compound  symmetry  system  functional  calculated smallest direct gap [eV]  measured
InTe  -  sheet  PBE0@PBE  2.928  -
Hf3GeO8  Pmmm  -  r²SCAN  2.238  -
Cd5Se4Te  I-4m2  -  r²SCAN  0.882  CdSe0.8Te0.2 (alloy, P63mc): band gap = 1.56 eV (film, optical absorption)
SnO  -  two-dimensional (2D) nanosheet  GGA-PBE  2.996  -